Crystal; Space group; Case; Functional; Remark; Result; observed
lutetium aluminum niobium oxide (Lu4AlNbO10); Cc; -; MACE-MPA-0 (machine-learned potential); -; lowest optical phonon frequency at Γ (imaginary shown as negative) 36.75 1/cm; -
gallium nitride (GaN); -; biaxially strained by +1.5% in the (11-20) plane; PET-MAD-S 1.6 (machine-learned potential); -; lowest optical phonon frequency at Γ (imaginary shown as negative) 140.4 1/cm; -
MgCdSe2; P3m1; -; PBE; -; lowest optical phonon frequency at Γ (imaginary shown as negative) 43.57 1/cm; -
bismuth sulfide (Bi2S3); R-3m; -; r²SCAN+rVV10; -; lowest optical phonon frequency at Γ (imaginary shown as negative) 41.29 1/cm; -
indium gallium aluminum antimonide (In2Ga2AlSb5); R3m; biaxially strained by +1.5% in the (0001) plane; MACE-MPA-0+D3(BJ) (machine-learned potential); -; lowest optical phonon frequency at Γ (imaginary shown as negative) 28.08 1/cm; -
CdI2-type PtSe2; -; -; PBE+D3(BJ); -; lowest optical phonon frequency at Γ (imaginary shown as negative) 159.5 1/cm; -
BiS6Sb3; R3m; -; LDA; -; lowest optical phonon frequency at Γ (imaginary shown as negative) 25.83 1/cm; -
α-quartz SiO2; P3221; +2% uniaxial strain along [1-100]; PBE; -; lowest optical phonon frequency at Γ (imaginary shown as negative) 102.3 1/cm; -
ordered Cd0.5Hg0.5Te; P-4m2; biaxially strained by -1% in the (100) plane; PBEsol; -; lowest optical phonon frequency at Γ (imaginary shown as negative) 22.57 1/cm; -
C11b Si2W; -; -; optB88-vdW; -; lowest optical phonon frequency at Γ (imaginary shown as negative) 244.1 1/cm; -
yttrium scandium aluminum nitride (YScAl2N4); P2/m; -; SevenNet-l3i5 (machine-learned potential); -; lowest optical phonon frequency at Γ (imaginary shown as negative) 74.49 1/cm; -
ScSbSe2Te; R3m; -; MACE-MPA-0+D3(BJ) (machine-learned potential); -; lowest optical phonon frequency at Γ (imaginary shown as negative) 62.03 1/cm; -
nickel silicide (NiSi); Pmmn; under uniaxial strain of +1.2% in the [010] direction; MACE-MPA-0 (machine-learned potential); doubtful: it relaxed to a cell whose proportions differ from the given one's by over 8%; lowest optical phonon frequency at Γ (imaginary shown as negative) 153.9 1/cm; -
ZrTi7N8; C2/m; -; GFN1-xTB (tight binding); -; lowest optical phonon frequency at Γ (imaginary shown as negative) 123.1 1/cm; -
barium strontium lead oxide (Ba2SrPbO); P4/mmm; -; PBE; -; lowest optical phonon frequency at Γ (imaginary shown as negative) 35.65 1/cm; -
titanium hafnium silicide (TiHfSi); P63/mmc; biaxially strained by +2.4% in the (0001) plane, cell otherwise fixed; PET-OMAD-S (machine-learned potential); -; lowest optical phonon frequency at Γ (imaginary shown as negative) 102.2 1/cm; -
Mg2Pd; P6222; -; MACE-MPA-0 (machine-learned potential); -; lowest optical phonon frequency at Γ (imaginary shown as negative) 43.38 1/cm; -
B2 RuTi; Pm-3m; under uniaxial strain of -2.4% in the [110] direction; r²SCAN; -; lowest optical phonon frequency at Γ (imaginary shown as negative) 225.3 1/cm; -
WC-type NNb; P-6m2; biaxially strained by -1.2% in the (10-10) plane; PBE; -; lowest optical phonon frequency at Γ (imaginary shown as negative) 519.9 1/cm; -
cubic perovskite F3RbZn; -; +1.5% shear, axes [110] and [001]; PBEsol; -; "lowest optical phonon frequency at Γ (imaginary shown as negative) 113.5 1/cm; mean high-frequency relative permittivity 2.545; polarization-averaged long-wavelength refractive index 1.595"; unstrained F3RbZn (Pm-3m): refractive index = 1.508 (powder, at 589 nm, grain immersion)
silver copper chloride (AgCuCl2); P3m1; cell parameters taken from AgCuBr2; LDA; -; lowest optical phonon frequency at Γ (imaginary shown as negative) 32.42 1/cm; -
bismuth indium gallium oxide (BiInGa2O6); P-3m1; -; LDA; -; lowest optical phonon frequency at Γ (imaginary shown as negative) 61.80 1/cm; -
ordered ZnSe0.5Te0.5; P3m1; -; r²SCAN; -; lowest optical phonon frequency at Γ (imaginary shown as negative) 47.45 1/cm; -
ordered Sc0.875Ga0.125N; P2/m; -; PET-OMat-S (machine-learned potential); -; lowest optical phonon frequency at Γ (imaginary shown as negative) 75.48 1/cm; -